Simulation summary

InGaO3 in R-3
functional: PET-OMat-S (machine-learned potential)
volume per atom: 11.6 A^3/atom
experiment: InGaO3 (P63/mmc): volume = 11.42 Å³/atom (diffraction)

SnHfO4 in Pnc2
functional: PBE
volume per atom: 12.5 A^3/atom

ZrMnAuIn in P4mm
functional: PBE
volume per atom: 19.2 A^3/atom

lead metastannate in Amm2, +0.75% equibiaxial strain in (010)
functional: PBEsol
volume per atom: 13.9 A^3/atom
experiment: unstrained PbSnO3 (Fd-3m): volume = 15.39 Å³/atom (diffraction)

AuInSn3 in Cc, -1% uniaxial strain along [001]
functional: r²SCAN
volume per atom: 25.2 A^3/atom

Hf2SiGe in C2/m
functional: optB88-vdW
volume per atom: 18.6 A^3/atom

CuAl2O2S2 in Imma
functional: SevenNet-l3i5 (machine-learned potential)
volume per atom: 12.9 A^3/atom

dicobalt silicide in Pnma
functional: PBEsol
volume per atom: 10.3 A^3/atom
experiment: volume = 10.89 Å³/atom (diffraction)

SiSb in P63/mmc
functional: PBEsol
volume per atom: 26.2 A^3/atom

yttrium niobate in Imm2
functional: PBEsol
volume per atom: 21.8 A^3/atom
experiment: YNbO4 (C2/c): volume = 12.22 Å³/atom (diffraction)

WSeS in P-3m1, +2.4% uniaxial strain along [1-100]
functional: PBE+D3(BJ)
volume per atom: 18.9 A^3/atom

Mg2GaVP4 in I-4
functional: r2SCAN+D3(BJ)-ATM
volume per atom: 21.8 A^3/atom

NbTi3O8 in Pmm2, -1.2% equibiaxial strain in (010)
functional: PBE
volume per atom: 17.6 A^3/atom

Hf6TaC4N3 in R3m
functional: PET-OMat-S (machine-learned potential)
volume per atom: 12.0 A^3/atom

WO3 in Pm-3m, -2% uniaxial strain along [001]
functional: PBE
volume per atom: 13.8 A^3/atom
experiment: unstrained WO3 (P21/c): volume = 13.22 Å³/atom (diffraction)

L12 Pt3In in Pm-3m
functional: SCAN
volume per atom: 15.7 A^3/atom
experiment: volume = 15.86 Å³/atom (diffraction)

MoSSe in P-6m2, P-6m2 order with 5% unlike pairs
functional: PBE+D3(BJ)
volume per atom: 18.5 A^3/atom

Ga4SeS3 in P3m1
functional: PBEsol+D3
volume per atom: 21.7 A^3/atom

CoS2 in Pa-3
functional: SevenNet-0 (machine-learned potential)
volume per atom: 13.9 A^3/atom
experiment: volume = 14.16 Å³/atom (295 K, diffraction)

BaPbSn2S4 in C2/m, +0.5% biaxial strain in the (010) plane
functional: PBEsol
volume per atom: 26.7 A^3/atom

TaSn4S10 in P-3m1, +1.6% uniaxial strain along [1-100]
functional: rVV10
volume per atom: 23.0 A^3/atom

NiCuSn2 in P-6m2
functional: PBE
volume per atom: 18.3 A^3/atom

RhHgPb4 in I422, +1.5% uniaxial strain parallel to [100]
functional: r²SCAN
volume per atom: 25.6 A^3/atom

A-type Lu2O3 in P-3m1
functional: SevenNet-l3i5 (machine-learned potential)
volume per atom: 12.7 A^3/atom
experiment: Lu2O3 (I213): volume = 14.02 Å³/atom (diffraction)